Calculated properties

At the HSE level, FeKO6Br (space group P312, trigonal) (under 5 GPa pressure) shows a lattice constant a of 4.794 Å, a lattice constant c of 5.721 Å, a density of 3.950 g/cm³ and a mean distance to the nearest neighbour of 1.868 Å.

According to r²SCAN, Al6Ru2Mo (space group Fmmm, orthorhombic) ((001) plane strained biaxially by -0.5%) has a lattice constant a of 4.462 Å, a lattice constant b of 8.414 Å, a lattice constant c of 13.54 Å, a density of 6.010 g/cm³, a mean distance to the nearest neighbour of 2.577 Å and a shortest distance from Mo to its first shell of neighbours of 2.606 Å.

At the r²SCAN level, InPt5Ge (space group P4/mmm, tetragonal) shows a lattice constant a of 3.991 Å, a lattice constant c of 7.184 Å, a density of 16.88 g/cm³, a mean distance to the nearest neighbour of 2.604 Å, a shortest distance from In to its first shell of neighbours of 2.822 Å and a longest distance from In to its first shell of neighbours of 2.867 Å.

At the r²SCAN level, Cu2Pt3Rh2 (space group R3m, rhombohedral) (under 4 GPa pressure) shows a lattice constant a of 2.706 Å, a lattice constant c of 45.51 Å, a density of 15.85 g/cm³, a mean distance to the nearest neighbour of 2.610 Å, a shortest distance from Rh to its first shell of neighbours of 2.585 Å and a longest distance from Rh to its first shell of neighbours of 2.732 Å.

At the HSE06+D3 level, C6H18SSi2 (space group C2/c, monoclinic) (under 2 GPa pressure) shows a lattice constant a of 17.82 Å, a lattice constant b of 5.309 Å, a lattice constant c of 10.95 Å, a density of 1.272 g/cm³, a mean distance to the nearest neighbour of 1.185 Å and a shortest distance from H to its first shell of neighbours of 1.088 Å.

At the GGA-PBEsol level, A-lanthana (-2% axial strain in the [11-20] direction) shows a lattice constant a of 3.923 Å, a lattice constant c of 6.071 Å, a density of 6.801 g/cm³, a mean distance to the nearest neighbour of 2.405 Å, a shortest distance from La to its first shell of neighbours of 2.342 Å and a longest distance from La to its first shell of neighbours of 2.776 Å. Measurements on unstrained La2O3 (hexagonal A-type, P-3m1) find a = 3.938, c = 6.128 Å. Measurements on unstrained La2O3 (hexagonal, P-3m1) find a density of 6.51 g/cm³ (X-ray).

According to HSE, SnPt2GeSe2 (space group P2_1, monoclinic) ((001) plane strained biaxially by -3%) has a lattice constant a of 5.973 Å, a lattice constant b of 5.945 Å, a lattice constant c of 6.319 Å, a density of 10.95 g/cm³, a mean distance to the nearest neighbour of 2.484 Å and a shortest distance from Pt to its first shell of neighbours of 2.460 Å.

At the r²SCAN level, GaB2N2P (space group P3m1, trigonal) shows a lattice constant a of 3.003 Å, a lattice constant c of 15.00 Å, a density of 4.262 g/cm³ and a mean distance to the nearest neighbour of 1.723 Å.

According to r²SCAN, GaIn4Sb2As3 (space group Cm, monoclinic) ((100) plane strained biaxially by -0.5%) has a lattice constant a of 22.82 Å, a lattice constant b of 4.365 Å, a lattice constant c of 6.176 Å, a density of 5.588 g/cm³, a mean distance to the nearest neighbour of 2.609 Å and a shortest distance from Sb to its first shell of neighbours of 2.653 Å.

According to GGA-PBEsol, Li5MnPt6 (space group Immm) (spins ferromagnetic) has a lattice constant a of 3.875 Å, a lattice constant b of 7.305 Å, a lattice constant c of 11.39 Å, a density of 12.98 g/cm³ and a mean distance to the nearest neighbour of 2.609 Å.

At the r²SCAN level, MoCr4N3 (space group P6_3/mmc, hexagonal) shows a lattice constant a of 2.910 Å, a lattice constant c of 23.03 Å, a density of 6.805 g/cm³ and a mean distance to the nearest neighbour of 2.114 Å.

According to HSE06+D3, C8H6Br4 (space group P-1, triclinic) (under 8 GPa pressure) has a lattice constant a of 3.770 Å, a lattice constant b of 6.765 Å, a lattice constant c of 8.060 Å, a density of 3.514 g/cm³, a mean distance to the nearest neighbour of 1.329 Å and a shortest distance from C to its first shell of neighbours of 1.077 Å. As measured, C8H6Br4 (P-1) has a = 4.354, b = 7.367, c = 8.714 Å (single crystal, 100 K, single-crystal X-ray diffraction, on the paper's own axes).

According to r²SCAN, tetragonal copper cadmium germanium selenide ((001) plane strained biaxially by -2%) has a lattice constant a of 5.661 Å, a lattice constant c of 11.38 Å, a density of 5.719 g/cm³, a mean distance to the nearest neighbour of 2.430 Å, a shortest distance from Ge to its first shell of neighbours of 2.401 Å and a longest distance from Ge to its first shell of neighbours of 2.401 Å. In the lab, unstrained Cu2CdGeSe4 (stannite, I-42m) shows a density of 5.707 g/cm³ (300 K, X-ray). In the lab, unstrained Cu2CdGeSe4 (α, stannite type, I-42m) shows a = 5.748, c = 11.053 Å.

At the r²SCAN level, Sc4BiS3 (space group I4/mmm) (-2% uniaxial strain along [110]) shows a lattice constant a of 5.459 Å, a lattice constant c of 10.85 Å, a density of 4.983 g/cm³, a mean distance to the nearest neighbour of 2.640 Å, a shortest distance from Bi to its first shell of neighbours of 2.730 Å and a longest distance from Bi to its first shell of neighbours of 2.913 Å.

At the r²SCAN level, alpha-CTa2 (space group P-3m1, trigonal) (under 7.5 GPa pressure) shows a lattice constant a of 3.086 Å, a lattice constant c of 4.905 Å, a density of 15.35 g/cm³, a mean distance to the nearest neighbour of 2.176 Å, a shortest distance from Ta to its first shell of neighbours of 2.176 Å and a longest distance from Ta to its first shell of neighbours of 2.176 Å. When CTa2 (Mo2C type, P-3m1) at ambient pressure is measured, the density is 14.8 g/cm³ (pycnometer). When CTa2 (Mo2C type, pseudohexagonal, P-3m1) at ambient pressure is measured, a = 3.104, c = 4.941 Å.

At the HSE level, VLiSe2 (space group R3m, rhombohedral) ((0001) plane strained biaxially by +1.5%) shows a lattice constant a of 3.426 Å, a lattice constant c of 19.97 Å, a density of 5.296 g/cm³, a mean distance to the nearest neighbour of 2.532 Å, a shortest distance from V to its first shell of neighbours of 2.498 Å and a longest distance from V to its first shell of neighbours of 2.505 Å.

According to GGA-PBEsol, Co5Mn3 (space group Pmm2, orthorhombic) ((001) plane strained biaxially by +1.5%) has a lattice constant a of 2.456 Å, a lattice constant b of 7.884 Å, a lattice constant c of 4.212 Å, a density of 9.355 g/cm³, a mean distance to the nearest neighbour of 2.400 Å and a shortest distance from Co to its first shell of neighbours of 2.388 Å.

According to r²SCAN, Al5Co4Ir (space group P4/mmm, tetragonal) has a lattice constant a of 2.870 Å, a lattice constant c of 14.25 Å, a density of 7.964 g/cm³ and a mean distance to the nearest neighbour of 2.469 Å.

According to r²SCAN, HfFe4Al8 (space group I4/mmm) (at 5 GPa) has a lattice constant a of 8.469 Å, a lattice constant c of 4.888 Å, a density of 5.852 g/cm³ and a mean distance to the nearest neighbour of 2.518 Å.

According to r²SCAN, Al2Ga2As3Sb (space group P3m1, trigonal) has a lattice constant a of 4.083 Å, a lattice constant c of 13.46 Å, a density of 4.615 g/cm³ and a mean distance to the nearest neighbour of 2.484 Å.

At the GGA-PBEsol level, Ru2LaKO6 (space group P4/mmm, tetragonal) shows a lattice constant a of 3.950 Å, a lattice constant c of 7.640 Å, a density of 6.635 g/cm³ and a mean distance to the nearest neighbour of 2.091 Å.

According to r²SCAN, BiSc4Se3 (space group Fmmm, orthorhombic) has a lattice constant a of 7.956 Å, a lattice constant b of 7.966 Å, a lattice constant c of 11.21 Å, a density of 5.851 g/cm³ and a mean distance to the nearest neighbour of 2.749 Å.

At the HSE level, BiPbRb (space group P6_3mc, hexagonal) ((11-20) plane strained biaxially by +2%) shows a lattice constant a of 4.765 Å, a lattice constant c of 13.71 Å, a density of 6.283 g/cm³, a mean distance to the nearest neighbour of 3.300 Å, a shortest distance from Bi to its first shell of neighbours of 3.082 Å and a longest distance from Bi to its first shell of neighbours of 3.113 Å.

At the r²SCAN level, La6As3PSe2 (space group C2/m) shows a lattice constant a of 18.93 Å, a lattice constant b of 4.344 Å, a lattice constant c of 8.700 Å, a density of 5.945 g/cm³, a mean distance to the nearest neighbour of 3.040 Å and a β of the conventional cell of 103.2 °.

At the GGA-PBEsol level, Fe5Cr3 (space group Cmmm, orthorhombic) ((001) plane strained biaxially by -1%) (remark: doubtful) shows a lattice constant a of 6.877 Å, a lattice constant b of 6.887 Å, a lattice constant c of 3.511 Å, a density of 8.693 g/cm³, a mean distance to the nearest neighbour of 2.420 Å and a shortest distance from Cr to its first shell of neighbours of 2.407 Å.

At the r²SCAN level, ordered Ta0.25Nb0.75Au2 (space group Immm, orthorhombic) shows a lattice constant a of 4.657 Å, a lattice constant b of 8.069 Å, a lattice constant c of 10.97 Å, a density of 16.39 g/cm³ and a mean distance to the nearest neighbour of 2.703 Å.

At the HSE level, IrBaK2O4 (space group I-4m2, tetragonal) ((001) plane strained biaxially by +2%) shows a lattice constant a of 6.453 Å, a lattice constant c of 7.028 Å, a density of 5.353 g/cm³, a mean distance to the nearest neighbour of 2.252 Å, a shortest distance from Ba to its first shell of neighbours of 2.903 Å and a longest distance from Ba to its first shell of neighbours of 2.904 Å.

At the r²SCAN level, Al8NiCoRh6 (space group I4/mmm, tetragonal) ((001) plane strained biaxially by +1.5%) shows a lattice constant a of 4.248 Å, a lattice constant c of 23.14 Å, a density of 7.565 g/cm³, a mean distance to the nearest neighbour of 2.557 Å, a shortest distance from Ni to its first shell of neighbours of 2.512 Å and a longest distance from Ni to its first shell of neighbours of 2.512 Å.

At the HSE06+D3 level, Tl2O2ClBr (space group Pmm2) shows a lattice constant a of 3.729 Å, a lattice constant b of 4.147 Å, a lattice constant c of 8.673 Å, a density of 6.885 g/cm³ and a mean distance to the nearest neighbour of 2.350 Å.

According to HSE06+D3, carbon disulphide (CS2) (space group P4_2/mnm, tetragonal) (under 4 GPa pressure) has a lattice constant a of 4.769 Å, a lattice constant c of 5.505 Å, a density of 2.019 g/cm³, a mean distance to the nearest neighbour of 1.535 Å and a mean distance from the S site to its first shell of neighbours of 1.535 Å. Experiment gives CS2 (phase not stated) at ambient pressure a density of 1.5539 g/cm³ (157.5 K).

According to r²SCAN, BaLuCuFeO5 (space group P4mm) (+1.5% uniaxial strain along [110]) (remark: not the ground state) has a lattice constant a of 3.872 Å, a lattice constant c of 7.659 Å, a density of 7.399 g/cm³, a mean distance to the nearest neighbour of 2.067 Å, a shortest distance from Cu to its first shell of neighbours of 1.944 Å and a longest distance from Cu to its first shell of neighbours of 1.944 Å. When unstrained BaLuCuFeO5 (P4mm) is measured, a = 3.85, c = 7.637 Å (diffraction).

At the r²SCAN level, NiAs-type SnPt ((11-20) plane strained biaxially by +0.75%) shows a lattice constant a of 4.156 Å, a lattice constant c of 5.523 Å, a density of 12.72 g/cm³, a mean distance to the nearest neighbour of 2.759 Å, a shortest distance from Sn to its first shell of neighbours of 2.759 Å and a longest distance from Sn to its first shell of neighbours of 2.761 Å. In experiments on unstrained SnPt (NiAs type, P63/mmc), a = 4.1, c = 5.42 Å. In experiments on unstrained SnPt (niggliite, nickeline group, P63/mmc), the density is 13.18 g/cm³.